1. InGa2B2As5 (I-4m2), on the lattice of InGa2B2P5: PBE+D3(BJ) (remark: doubtful: the gap is so narrow that the bands may be crossed or inverted) calculated VBM–CBM gap 0.07 eV
2. ordered Sn$_{0.5}$Ge$_{0.5}$O$_{2}$ (I-4m2, #119), +2.4% uniaxial strain along [001], other dimensions held: DFT (PBE) strain energy per atom 4.296 meV/atom, uniaxial stress (tension positive) 4.929 GPa
3. rutile vanadium dioxide: LAK electronic density of states near the Fermi level (within about 0.2 eV) 0.794 states/eV per atom
4. PbSrTi$_{2}$O$_{6}$ (P4mm, #99), on the lattice of BaSrTi2O6: DFT (PBEsol) (remark: doubtful) direction-averaged hole mass m$_{h}$ (harmonic mean) 1.568 m_0
5. PbSiAs$_{2}$ (P3m1, #156): r2SCAN+D3(BJ) (remark: doubtful: it includes the strain energy of another functional's geometry) formation energy from the elements 0.04 eV/atom
6. 4H-zinc sulfide, started as P63mc (form 2): DFT (PBE) (remark: without LO-TO splitting) highest Γ-point phonon frequency 325 cm^-1; vs lab value: ZnS (F-43m): highest zone-centre phonon = 277 cm⁻¹ (Raman scattering at room temperature)
7. titanium disulfide (TiS$_{2}$), atomically thin sheet, on the lattice of SnS2: rev-vdW-DF2 ionization potential (IP) 6.61 eV
8. Ruddlesden-Popper strontium orthostannate (I4/mmm, #139): r2SCAN meta-GGA direction-averaged hole mass m$_{h}$ (harmonic mean) 1.385 m_0